Simulation summary

Ba2N2Br in C2/c, No. 15, -2.4% [100] uniaxial strain | DFT (PBEsol) | electronic DOS in a window of about ±0.2 eV centered on the Fermi energy 0.433 states/eV per atom | E(ε) − E(0) 1.818 meV/atom | σ (uniaxial, tension positive) -1.076 GPa
Sr2CaSnTe3Se in Pm, No. 6 | rSCAN (remark: doubtful: it includes the strain energy of another functional's geometry) | Sr2CaSnTe4–Sr2CaSnSe4 mixing energy (P2/m endmembers as reference) 12.02 meV/atom
Sc3Al3N2O6 in C2/m | DFT (r2SCAN) | E_form -2.9 eV per atom
kesterite-type copper zinc tin selenide, -3% [001] uniaxial strain | PET-OMAD-S (machine-learned potential) | atomic volume 22 A^3/atom [observed: unstrained Cu2ZnSnSe4 (I-42m): volume 22.93 Å³/atom (diffraction)]
Mg2Zn3SSe4 in R3m, -1.6% biaxial strain in the (10-10) plane | hybrid DFT (HSE06) | lowest zone-centre optic mode frequency (negative when imaginary) 35.96 cm^-1
Ti7Mo in P4/mmm, No. 123 | DFT (PBEsol) | density 5.508 g/cc | mean nearest-neighbour (NN) spacing 2.732 Å | a-axis length 4.487 Å | c 6.452 Å | first-shell ⟨d⟩ at the Ti site 2.899 Å
MgHgBeS3 in Imm2, No. 44 | PET-OMAD-S (machine-learned potential) | bulk modulus B0 68 GPa
InB4N5 in Imm2, at 4.5 GPa | DFT (PBEsol) (remark: without LO-TO splitting) | highest phonon wavenumber at q = 0 (without LO–TO splitting) 1129 cm^-1
CsLuO2 in P63/mmc | WC | direction-averaged hole mass mh (harmonic mean) 1.139 m_0
MoCu2Ni in P4/mmm, No. 123 | DFT (LDA) | E_form 0.4 eV per atom
TaNbAu2 in P4/mmm, No. 123, keeping the TaNbPd2 lattice | DFT (r2SCAN) | electronic DOS in a window of about ±0.2 eV centered on the Fermi energy 0.651 states/eV per atom | isotropically averaged Drude plasma energy 7.017 eV | ħω_p,ab 7.577 eV | unscreened plasma frequency along c 5.735 eV | direction-averaged ρλ 7.168 10⁻¹⁶ Ω m² | basal-plane resistivity scaling figure of merit (ρ0λ) 5.967 10⁻¹⁶ Ω m²
Al7P4Sb3 in R3m, No. 160 | DFT (r2SCAN) | lowest zone-centre optic mode frequency (negative when imaginary) 37.46 cm^-1 | κl,avg (300 K) 25.51 W/m·K | phonon thermal conductivity κph in the plane normal to c at 300 K 32.03 W/m·K | average lattice thermal conductivity of the isotopically pure crystal at 300 K 25.80 W/m·K
sodium antimony hexafluoride in R-3, No. 148, keeping the NaBiF6 lattice | DFT (LDA) (remark: doubtful) | direction-averaged hole mass mh (harmonic mean) 6.931 m_0
InAl4Sb5 in I-4 | LAK | computed direct gap Eg,dir 1.474 eV
Ga5P3As2 in Cm, No. 8 | MACE-MPA-0 (machine-learned potential) | atomic volume 22 A^3/atom
KSbTe2 in P4mm, No. 99 | hybrid DFT (HSE06) | E_form -0.5 eV per atom
Al5PBi2Sb2 in R3m, No. 160 | DFT (r2SCAN) | lowest zone-centre optic mode frequency (negative when imaginary) 30.88 cm^-1
Rb2AuBr in R-3m | hybrid DFT (HSE06) | computed energy gap 3.3 eV
Ga3Al2P2Sb3 in R3m | DFT (r2SCAN) | atomic volume 25 A^3/atom
lutetium digermanate in C2/m, No. 12 | HSE06+BSE | n(589 nm) with excitonic effects 1.908
TaNbC in Cm | AM05 (remark: doubtful: it includes the strain energy of another functional's geometry) | E_form -0.6 eV per atom
Ga3PAsSb in P3m1, on the lattice of In3PAsSb | mTASK | computed energy gap 0.0 eV
Fe2PdAl3 in P-3m1, No. 164 | HISS | electronic DOS in a window of about ±0.4 eV centered on the Fermi energy 0.182 states/eV per atom
SrCa3O8 in P2, No. 3 | MS2 (remark: doubtful: it includes the strain energy of another functional's geometry) | E_form -2.1 eV per atom
Rb4SiCN4 in C2/m, on the lattice of K4SiCN4 | hybrid DFT (HSE06) | computed direct gap Eg,dir 2.640 eV
Cs2InBiIBr5 in P1, No. 1 | PET-OMat-S (machine-learned potential) | E_form -1.3 eV per atom
CsNaZn2Sb2 in P-3m1 | DFT (r2SCAN) (remark: without LO-TO splitting) | highest phonon wavenumber at q = 0 (without LO–TO splitting) 206 cm^-1
MgCd2Zn3O6 in P3m1, No. 156 | B3LYP | atomic volume 14 A^3/atom
Ga3Bi3Te4Se2 in P-1, No. 2 | MACE-MPA-0 (machine-learned potential) | bulk modulus B0 28 GPa
Sr2GeN2F2 in P-3m1, No. 164 | DD-r2SCANH | computed direct gap Eg,dir 4.369 eV
GaSiS in R-3m, No. 166 | rev-vdW-DF2 | computed energy gap 0.8 eV
InGa2AlAs4 in P-42m, No. 111 | DD-r2SCANH | computed direct gap Eg,dir 1.373 eV